B3LYP predicts that SbF3 (Ama2, orthorhombic) has a theoretical band gap of 6.13 eV. In experiments on it, the optical gap is 4.3 eV (UV-vis-NIR absorption edge).
B3LYP gives bytízite (Cu3SbSe3) (r2SCAN-optimized structure) a theoretical band gap of 1.72 eV. In the lab, it shows an optical gap of 0.95 eV (roughly, from a Tauc plot for an indirect gap, at room temperature, by optical absorption, on a powder).
CAM-B3LYP predicts that In2Te3 (Imm2) (on the r2SCAN+rVV10 structure) has a theoretical band gap of 3.31 eV. When In2Te3 (sphalerite, F-43m) is measured, the band gap is 1.04 eV.
DFT-HSE06 gives CsLu7S11 (Cmce) (on the r2SCAN+rVV10 structure) a theoretical band gap of 2.79 eV.
G0W0 from r2SCAN+U with spin-orbit coupling predicts that spinel Fe2ZnO4 (r2SCAN+U relaxed structure) has a theoretical band gap of 3.13 eV. In experiments on it, the band gap is 1.92 eV (spinel).
rev-vdW-DF2 predicts that BiCuOSe (P4/nmm) has a theoretical band gap of 0.28 eV. Experiment gives it a band gap of 0.8 eV (ZrCuSiAs type).
vdW-DF3-opt2 predicts that cubic Rb2TeBr6 has a theoretical band gap of 1.73 eV. Experiment gives Rb2TeBr6 (Fm-3m) a band gap of 2.19 eV (experimental optical value tabulated in a review).
r2SCAN+rVV10 predicts that NdN (Fm-3m) (remark: 4f levels left out) has a theoretical band gap of 0.08 eV.
DFT-HSE06 predicts that YbB6 (Pm-3m, cubic) has a theoretical band gap of 0.00 eV. Experiment gives it a band gap of 0.32 eV (cubic hexaboride (CsCl-type arrangement), single crystal, 30 K, ARPES with K-dosing and non-parabolic dispersion fits).
r2SCANh predicts that CsGdHgSe3 (Cmcm) (on the r2SCAN+rVV10 structure) has a theoretical band gap of 2.41 eV. In the lab, it shows a band gap of 2.53 eV (orthorhombic, single crystal, (001) face).
vdW-DF-cx predicts that BiO4I (Pca21, orthorhombic) has a theoretical band gap of 2.23 eV. In experiments on it, the optical gap is 3.17 eV (powder, indirect, hydrothermal 72 h, 52 nm crystallites, diffuse reflectance Tauc plot).
G0W0 from r2SCAN, plus r2SCAN's shift by spin-orbit coupling predicts that zinc-blende GaSb (F-43m) (on the r2SCAN+rVV10 structure) has a theoretical band gap of 0.70 eV. As measured, it has a band gap of 0.7 eV (zincblende, 300 K).
B3LYP gives ThO2 (Fm-3m, cubic) (r2SCAN-optimized structure) a theoretical band gap of 6.49 eV. As measured, it has a band gap of 5.4 eV (fluorite (cubic), single crystal, spectroscopic ellipsometry).
r2SCAN0 predicts that brannerite-type V2MgO6 has a theoretical band gap of 5.41 eV.
r2SCAN0 gives CuHgSe2O6 (P21/c, monoclinic) (r2SCAN-optimized structure) a theoretical band gap of 5.14 eV.
HSE06+D3 predicts that cubic diamond (C) has a theoretical band gap of 5.36 eV. Measurements on C (Fd-3m) find a band gap of 5.5 eV (diamond, 298 K).